DFT results

| Crystal | Space group | Case | Functional | Volume [Å^3/atom] | measured |
|---|---|---|---|---|---|
| FeSi-type RuGe | - | - | PBEsol | 14.1 | - |
| CrMoS₄ | No. 187 | - | r2SCAN+rVV10 | 17.7 | - |
| alpha-GaO(OH) | Pnma | - | r2SCAN | 8.2 | volume 8.21 Å³/atom (303 K, diffraction) |
| C₁₈H₅BO₂NSClF₁₀ | No. 2 | - | HSE06+D3 | 12.3 | - |
| Mn8Co | I4/mmm | - | r2SCAN | 14.0 | - |
| HgGa₂Se₃ | No. 11 | - | r2SCAN | 32.1 | - |
| ErAgTe₂ | No. 113 | - | HSE06+D3 | 27.2 | - |
| CaPdSn₃ | No. 107 | treated as non-magnetic | r2SCAN | 25.5 | - |
| scheelite-type AgTcO₄ | - | - | r2SCAN | 13.5 | volume 13.84 Å³/atom (100 K, diffraction) |
| Ta3BC2 | Cmcm | - | r2SCAN | 11.2 | - |
| ScCo2 | Fd-3m | no spin | r2SCAN | 13.0 | ScCo2 (Fd-3m): volume 13.63 Å³/atom (diffraction) |
| Zr4Co4Si7 | I4/mmm | - | r2SCAN | 13.9 | - |
| Sr2CuZn3 | Imm2 | - | r2SCAN | 24.5 | - |
| MgPt2Si2 | P4/nmm | - | r2SCAN | 16.2 | - |
| schiavinatoite (NbBO₄) | - | - | r2SCAN | 8.9 | volume 8.81 Å³/atom (diffraction) |
| Ag₂MgSiSe₃S | No. 7 | - | r2SCAN | 24.3 | - |
| Cd₂Zn₂TeS₃ | No. 5 | - | r2SCAN+rVV10 | 24.0 | - |
| Rb₂SnO₂ | No. 19 | - | r2SCAN | 24.4 | volume 24.10 Å³/atom (diffraction) |
| LiI | Fm-3m | no spin | r2SCAN | 27.3 | LiI (Fm-3m): volume 27.00 Å³/atom (diffraction) |
| wadeite (K₂ZrSi₃O₉) | - | - | r2SCAN+rVV10 | 14.0 | volume 14.14 Å³/atom (diffraction) |
| Co₃ZnB₂ | No. 12 | - | r2SCAN | 9.1 | - |
| AlZrN2 | P4/mmm | - | r2SCAN | 10.7 | - |
| β-As₂Te₃ | - | - | r2SCAN+rVV10 | 28.5 | As2Te3 (C2/m): volume 28.47 Å³/atom (diffraction) |
| CsTaTe₃ | No. 194 | - | r2SCAN+rVV10 | 35.6 | - |
| SrSm3Mn4O12 | Pm | - | r2SCAN | 11.4 | - |
| Ho₂S₃ | No. 62 | - | HSE06+D3 | 20.2 | - |
| Na₂CdCl₄ | No. 55 | - | r2SCAN | 23.6 | - |
| PbY₄N₃ | No. 194 | - | r2SCAN | 17.9 | - |
| Zr₂TlC MAX phase | - | - | r2SCAN | 18.6 | - |
| TiGeTe | Immm | - | r2SCAN+rVV10 | 20.1 | - |
| Eu₃Ga₅ | No. 63 | - | r2SCAN | 23.3 | Eu3Ga5 (Amm2): volume 24.16 Å³/atom (diffraction) |
| BaUSi₂O₈ | No. 63 | - | r2SCAN | 14.9 | - |